Calculated properties

YCu3Sb2 (space group P-3m1)
functional: revTPSS
remark: doubtful: it includes the strain energy of another functional's geometry
formation energy from the elements: -0.35 eV atom⁻¹

NbRuCo2 (space group P4/mmm), [001], [110] shear strain component = +1.5%
functional: PET-MAD-S 1.6 (machine-learned potential)
softest optical mode frequency at q = 0 (negative if unstable): 147.1 cm^-1

CsTlY2Se4 (space group P-6m2)
functional: PBEsol
effective mass of electrons: 0.63 m_e

PdNi2AgSn2 (space group Cmmm)
functional: PBEsol
N(E) within ~0.4 eV of E_F: 0.506 states/eV per atom

Hg2SnSiAs4 (space group I-42m)
functional: HSE06
formation energy from the elements: -0.03 eV atom⁻¹

Mg6S5Se (space group P-3m1)
functional: HSE03
calculated E_g^dir: 3.678 eV

Ba2Sr2CuPdO4Se2 (space group I-4m2)
functional: PBEsol
remark: doubtful: the cell and its end members may not have kept one structure
formation energy referenced to the I4/mmm phases of BaSrCuO2Se and BaSrPdO2Se: -0.817 meV per atom

1T-TaSe2, +2% strain along [1-100], no Poisson relaxation
functional: r2SCAN+D3(BJ)
mean nearest-neighbor separation: 2.594 angstrom
shortest Ta nearest-neighbour distance: 2.594 angstrom
d_max from Ta to its first coordination shell: 2.603 angstrom

VRh (space group P2/m)
functional: optB88-vdW
volume per atom: 13.6 Å^3/atom
observed: VRh (P4/mmm): volume 13.58 Å³/atom (diffraction)

Zn2CuAs (space group Fm-3m)
functional: PBEsol
volume per atom: 15.0 Å^3/atom

CsSiS3 (space group P-1)
functional: HISS+SOC
remark: doubtful: the cell's symmetry or starting geometry may have kept it from a lower structure; without LO-TO splitting
maximum zone-center phonon frequency (no LO-TO splitting): 594 cm^-1

MgInGaTe4 (space group I-4)
functional: LDA
remark: doubtful: it includes the strain energy of another functional's geometry
formation energy from the elements: -0.44 eV atom⁻¹

TlYS2 (space group R3m), on the lattice of CsYS2
functional: HSE06
calculated energy band gap: 2.28 eV

CaCu4Zn2 (space group I4/mmm)
functional: PBEsol
N(E) within ~0.2 eV of E_F: 0.351 states/eV per atom
G_VRH: 36.42 GPa
E_VRH: 97.31 GPa
c11: 146.2 GPa
c12: 89.67 GPa
c13: 58.15 GPa

La6MnZnN2 (space group I4/mmm)
functional: MACE-MPA-0 (machine-learned potential)
remark: doubtful: the cell and its end members may not have kept one structure
formation energy referenced to the P4/mmm phases of La3ZnN and La3MnN: -0.562 meV per atom

LaNi2As2 (space group P-3m1)
functional: r²SCAN
formation energy from the elements: -0.81 eV atom⁻¹